Calculated properties

Compound & Space group & measured & Theory & Remark & Result \\
\hline
farringtonite Mg$_3$O$_8$P$_2$ & - & volume = 12.24 Å³/atom (296 K, diffraction) & DFT (PBE) & - & V/N 13 Å³/atom \\
YAG (Y3Al5O12) & Ia-3d & C44 = 115 GPa (garnet, single crystal, 298 K) & DFT-LDA & - & second-order elastic constant C$_{33}$ 344 GPa; second-order elastic constant C$_{44}$ 112 GPa; second-order elastic constant C$_{66}$ 112 GPa \\
zircon-type O$_4$SiZr & - & electronic permittivity = 3.84 (zircon, at optical frequencies, approximate) & revPBE+D3 & - & high-frequency dielectric constant 4.15 \\
GdFeO3 & Pnma & - & r2SCAN+D4, with HSE06's ε∞ & - & ε(0) 30 \\
hcp Zn & - & C33 = 63.47 GPa (hcp, single crystal, 295 K, adiabatic), C44 = 39.6 GPa (hcp (Mg type), single crystal), C66 = 63 GPa (single crystal) & DFT (PBEsol) & - & second-order elastic constant C$_{33}$ 79.6 GPa; second-order elastic constant C$_{44}$ 44.5 GPa; second-order elastic constant C$_{66}$ 70.7 GPa \\
NaCl-type InTe & - & InTe (I4/mcm): formation enthalpy = -71.2 kJ/mol, or -0.369 eV/atom (298.15 K, direct synthesis in a calorimetric bomb) & LAK & - & E$_{form}$ -0.4 eV atom⁻¹ \\
B20 FeGe & - & volume = 12.89 Å³/atom (diffraction) & DFT-LDA & - & V/N 12 Å³/atom \\
full-Heusler Ru$_2$SiTi & - & band gap = 0.24 eV (polycrystal) & HSE06+D3 & - & calculated energy gap 0.6 eV \\
L12 TaRh3 & Pm-3m & - & optB88-vdW & - & magnetic moment 0.0 μB/atom \\
hambergite (BBe$_2$HO$_4$) & - & a = 4.436, b = 9.654, c = 12.347 Å (diffraction, on the paper's own axes) & DFT-LDA & - & lattice constant a 4.381 Å; b 9.624 Å; lattice constant c 11.852 Å \\
TeTl$_2$ & C2/c & - & SCAN & - & calculated energy gap 0.7 eV \\
alpha-F$_2$HK & - & - & r2SCAN+D4 & the highest of several in any direction & longitudinal-optical (LO) phonon frequency at the Brillouin zone center 1704 cm^-1 \\